First-principles data

compound; symmetry; case; functional; remark; result; observed
WMoN2; Pmc21; -1.5% biaxial strain in the (100) plane; DFT-PBEsol; -; "density of states within about 0.2 eV of the Fermi energy 0.372 states/eV per atom; strain-induced change in total energy 11.08 meV/atom; direction-averaged in-plane stress σ_ip (positive for tension) -12.28 GPa"; -
ceria (CeO2); -; -; PBE+D3; -; average volume per atom 13.4 A^3/atom; volume = 13.18 Å³/atom (298 K, diffraction)
IrPtSi4; R-3m; under 2 GPa; DFT-PBEsol; -; average volume per atom 15.4 A^3/atom; -
TiCr2O6; P42/mnm; -; PBE+U; -; highest spin magnetic moment among all atomic sites 2.390 μB; -
C14 TiZn2; P63/mmc; -; SCAN; doubtful; density of states within about 0.4 eV of the Fermi energy 1.036 states/eV per atom; -
Bi4O4Cl3Br; Amm2; -3% biaxial strain in the (001) plane; vdW-DF2; doubtful; m_h* (harmonic average over directions) 1.028 m_0; -
Cd5Se2Te3; R3m; on the lattice of Hg5Se2Te3; SCAN; -; calculated E_g 0.53 eV; unstrained CdSe0.4Te0.6 (alloy): band gap = 1.32 eV (minimum of gap versus composition)
PbZn5S3Se3; Cm; -; DFT-PBEsol; -; CBM effective mass 0.20 m_0; -